DFT results

Formula; Space group; System; Functional; Result; observed
A15 V3Ir; Pm-3n; Zr substituting for V, 1 in 24; r²SCAN; "a-axis length 4.786 Å; average of the 14 shortest interatomic distances from the doping site 2.837 Å; ΔV/V (per-atom volumes) 1.910 %"; -
Mg4Au3In; No. 166; -; r²SCAN; "a-axis length 4.709 Å; cell parameter along the c axis 23.16 Å"; -
K2B2ZrO6; R-3m; Cs substituting for K, 1 in 8; r²SCAN; "a-axis length 5.310 Å; cell parameter along the c axis 17.88 Å; average of the 9 shortest interatomic distances from the doping site 2.989 Å; ΔV/V (per-atom volumes) 2.990 %"; -
CrPd2Au; No. 123; substitutional copper impurity at the gold site (Cu_Au), 1 in every 8 substituted; r²SCAN; "a-axis length 3.995 Å; cell parameter along the c axis 3.825 Å; average of the 12 shortest interatomic distances from the doping site 2.734 Å; ΔV/V (per-atom volumes) -1.140 %"; -
Sn6Ge3Si5; No. 8; -; r²SCAN; "a-axis length 7.318 Å; b lattice parameter 4.225 Å; cell parameter along the c axis 24.38 Å"; -
IrAl3; No. 194; substitutional mercury impurity at the aluminum site (Hg_Al) (3-fold site), 4.17% Hg-doped; r²SCAN; "a-axis length 4.306 Å; cell parameter along the c axis 7.738 Å; average of the 3 shortest interatomic distances from the doping site 2.648 Å; ΔV/V (per-atom volumes) 1.605 %"; -
ordered Ga0.8Al0.2P0.6Sb0.4; No. 8; substitutional indium impurity at the gallium site (In_Ga) (site 2 of 4), 1 in every 12 substituted; r²SCAN; "a-axis length 13.52 Å; b lattice parameter 4.064 Å; cell parameter along the c axis 9.953 Å; average of the 4 shortest interatomic distances from the doping site 2.638 Å; ΔV/V (per-atom volumes) 1.494 %"; -
Pt2AgCuAl4; No. 25; -; r²SCAN; "a-axis length 3.864 Å; b lattice parameter 3.868 Å; cell parameter along the c axis 7.902 Å; D_calc 9.415 g/cm3; nearest-neighbor distance averaged over all atoms 2.561 Å; mean Pt–neighbor distance (12 nearest neighbors) 2.739 Å"; -
cubic perovskite CsCdBr3; Pm-3m; -; r²SCAN; "a-axis length 5.545 Å; D_calc 4.724 g/cm3; nearest-neighbor distance averaged over all atoms 3.002 Å; mean Br–neighbor distance (2 nearest neighbors) 2.773 Å"; "a = 5.33 Å (diffraction); CsCdBr3 (hexagonal, P63/mmc): density 4.77 g/cm³"
Ga2AlSb3; No. 36; substitutional tin impurity at the antimony site (Sn_Sb) (next to 2 Al and 2 Ga), 1 in every 24 substituted; r²SCAN; "a-axis length 13.02 Å; b lattice parameter 7.489 Å; cell parameter along the c axis 7.144 Å; average of the 4 shortest interatomic distances from the doping site 2.626 Å; ΔV/V (per-atom volumes) -0.009 %"; -
ordered Cd0.2Zn0.8S0.8Se0.2; No. 119; -; r²SCAN; "a-axis length 3.905 Å; cell parameter along the c axis 27.88 Å"; -
Hg3Zn2Te5; F222; -; r²SCAN; "a-axis length 6.364 Å; b lattice parameter 6.365 Å; cell parameter along the c axis 32.15 Å"; -